First-principles data

- CsSr3Nb8O16 (space group P-1): r2SCAN net magnetic moment μ 0.00 μB per atom
- Co10Te3 (space group P63/mmc): r2SCAN K0 80 GPa
- (21-30) Be2SiC2 surface (space group P63cm): r2SCAN specific surface energy 2.45 J/m^2
- ScPd2Cd (space group Fm-3m): r2SCAN K0 126 GPa
- TiCl2F2 (space group I41/a): r2SCAN (remark: with most of the surface rearranged) percentage of total facet area from the dominant form in the equilibrium morphology 97 %, equilibrium crystal shape (ECS) flatness 1, Wulff shape elongation 1.06, degree of sphericity of the equilibrium crystal habit 0.86
- YSc2PbN (space group P4/mmm): r2SCAN (remark: the magnetic order is undecided) max. atomic moment 0.05 μB, magnetization 0.03 T, Fermi-level spin polarization magnitude 4 %, min(E_non-FM) − EFM 0.9 meV per magnetic atom
- KRu2P2 (space group I4/mmm), face: (0 0 1): r2SCAN A({001})/A_total from the Wulff construction 51 %
- strontium tetraborate (SrB4O7) (space group Pmn21): r2SCAN theoretical Eg 8.01 eV; vs measured: optical gap 10.33 eV (orthorhombic Pmn21, optical absorption edge)
- Ca5V3O13 (space group P1): r2SCAN+rVV10 theoretical Eg 2.30 eV
- Sr3InNb8O16 (space group P21/m): r2SCAN, for its lowest face specific surface energy 0.06 J/m^2, WF 4.56 eV
- gallium vanadate (GaVO4) (space group C2/m): r2SCAN mass per unit volume 4.50 g cm⁻³, E_coh per atom 5.43 eV atom⁻¹
- YSbI6 (space group R3): an optimally tuned hybrid (PBE-based, with a spin-orbit correction) theoretical energy difference ΔEg between the smallest direct and fundamental band gaps using the optimally tuned (OT) hybrid 0.04 eV